{"compound": "TaO", "space_group": "Pm-3m", "experiment": "TaO (Fm-3m): volume 10.81 Å³/atom (diffraction)", "method": "r2SCAN+rVV10", "cell volume per atom [Å³/atom]": 12.3}
{"compound": "ordered Sn0.5Ge0.25Si0.25O2", "space_group": "C2", "method": "MACE-MPA-0+D3(BJ) (machine-learned potential)", "cell volume per atom [Å³/atom]": 16.2}
{"compound": "half-Heusler ZrCoBi", "system": "+4.5% (110) biaxial strain", "method": "CHGNet 0.3.0 (machine-learned potential)", "cell volume per atom [Å³/atom]": 20.7}
{"compound": "sodium metaborate (NaBO2)", "space_group": "P21/c", "experiment": "NaBO2 (R-3c): volume 11.08 Å³/atom (diffraction)", "method": "SevenNet-0 (machine-learned potential)", "cell volume per atom [Å³/atom]": 13.6}
{"compound": "InGaO3", "space_group": "C2/m", "experiment": "InGaO3 (P63/mmc): volume 11.42 Å³/atom (diffraction)", "method": "rSCAN", "cell volume per atom [Å³/atom]": 11.5}
{"compound": "ordered Ag3OCl0.5Br0.5", "space_group": "P4/mmm", "method": "PBE", "cell volume per atom [Å³/atom]": 18.8}
{"compound": "BiTaP2Cl2", "space_group": "P-6m2", "method": "r2SCAN+D3(BJ)", "cell volume per atom [Å³/atom]": 21.1}
{"compound": "MoCrB4", "space_group": "P6/mmm", "system": "+2.25% uniaxial strain parallel to [1-100]", "method": "SevenNet-l3i5 (machine-learned potential)", "cell volume per atom [Å³/atom]": 8.3}
{"compound": "rock-salt cadmium(II) telluride", "experiment": "CdTe (F-43m): volume 34.01 Å³/atom (diffraction)", "method": "PBE", "cell volume per atom [Å³/atom]": 28.8}
{"compound": "Hf2MnCo", "space_group": "P4/mmm", "system": "ordered, space group P4/mmm, 33% unlike pairs", "method": "PBEsol", "cell volume per atom [Å³/atom]": 14.9}
{"compound": "Mg3Ag4In", "space_group": "R-3m", "method": "r2SCAN", "cell volume per atom [Å³/atom]": 18.3}
{"compound": "NbAsI", "space_group": "Cm", "system": "-4.5% uniaxial strain parallel to [100]", "method": "PET-OMat-S (machine-learned potential)", "cell volume per atom [Å³/atom]": 27.4}
{"compound": "Cu2CoSnTe4", "space_group": "C2", "method": "TPSS", "cell volume per atom [Å³/atom]": 28.1}
{"compound": "Rb2HgF4", "space_group": "I4/mmm", "system": "at 2 GPa", "method": "PBEsol", "cell volume per atom [Å³/atom]": 19.6}
{"compound": "Pb2HgGa2O6", "space_group": "R-3m", "method": "MACE-MPA-0 (machine-learned potential)", "cell volume per atom [Å³/atom]": 17.7}
{"compound": "KCaZrBiO6", "space_group": "F-43m", "method": "PBEsol", "cell volume per atom [Å³/atom]": 14.1}
{"compound": "Al3As2PO12", "space_group": "C2", "method": "r2SCAN", "cell volume per atom [Å³/atom]": 13.4}
{"compound": "CoAg2Cu", "space_group": "P2/m", "method": "MACE-MPA-0 (machine-learned potential)", "cell volume per atom [Å³/atom]": 15.0}
{"compound": "hexagonal chromium disilicide", "system": "-2.4% uniaxial strain parallel to [0001]", "experiment": "unstrained CrSi2 (P6422): volume 12.02 Å³/atom (diffraction)", "method": "r2SCAN", "cell volume per atom [Å³/atom]": 11.4}
{"compound": "V2MnCoP2", "space_group": "R3m", "method": "PBE", "cell volume per atom [Å³/atom]": 12.9}
{"compound": "ordered Ta0.5Nb0.5P", "space_group": "Imm2", "system": "+1.5% uniaxial strain parallel to [010]", "method": "PBEsol", "cell volume per atom [Å³/atom]": 15.6}
{"compound": "antimony sulfide bromide (SbSBr)", "space_group": "Pnma", "experiment": "volume 26.18 Å³/atom (diffraction)", "method": "PET-OMat-S+D3(BJ) (machine-learned potential)", "cell volume per atom [Å³/atom]": 26.1}
{"compound": "HfSiC2", "space_group": "P63mc", "method": "PBE", "cell volume per atom [Å³/atom]": 13.3}
{"compound": "GeSi2", "space_group": "Cm", "system": "+0.75% (001) biaxial strain", "method": "PBEsol", "cell volume per atom [Å³/atom]": 21.2}